[LDA] Mn2NCl (space group P3m1): mean density of states in a window of roughly ±0.2 eV centred on EF = 0.706 states/eV per atom, average vF = 1.820 10⁵ m/s, degree of spin polarisation around EF = 34.87 %, largest on-site spin moment = 3.462 μB
[LDA] Cd3Bi2S2Cl8 (space group C2/m): formation energy per atom = -1.19 eV atom⁻¹
[PBEsol] Cd4GeSiO8 (space group I-4): calculated minimum direct band gap = 1.357 eV
[LAK] Li3Al2As2 (space group C2/m): mean density of states in a window of roughly ±0.2 eV centred on EF = 0.234 states/eV per atom
[LAK] Cs2Se (caesium selenide) (space group P63/mmc) (remark: doubtful: it includes the strain energy of another functional's geometry): formation energy per atom = -1.20 eV atom⁻¹
[LDA] wurtzite aluminium nitride, at the lattice parameters of GaN (remark: without LO-TO splitting): ω_max(Γ) = 668 cm⁻¹; vs observed: AlN (F-43m): highest zone-centre phonon 646 cm⁻¹ (film, infrared spectroscopic ellipsometry)
[PBEsol] Mn2PAs (space group Pmn21), ε_biax = -1.5% in the (001) plane: degree of spin polarisation around EF = -48.73 %, largest on-site spin moment = 1.459 μB, E_strained − E_unstrained = 5.520 meV/atom, average in-plane stress (σxx + σyy)/2 (tensile > 0) = -4.827 GPa
[rev-vdW-DF2] As2SiMoO8 (space group Pm) (remark: doubtful): harmonic mean of the directional hole effective masses = 2.467 mₑ
[HSE06@PBE] In6TeS2Se3, two-dimensional crystal: calculated bandgap = 2.15 eV
[LDA] LiTi3S6 (space group P-3m1), ε_biax = +3% in the (0001) plane: mean density of states in a window of roughly ±0.2 eV centred on EF = 0.462 states/eV per atom
[PBE] hcp potassium metal: volume = 73.5 Å3/atom; vs observed: K (Im-3m): volume 72.23 Å³/atom (78 K, diffraction)
[HSE06@PBE] SnSiO4 (space group C2): calculated minimum direct band gap = 4.955 eV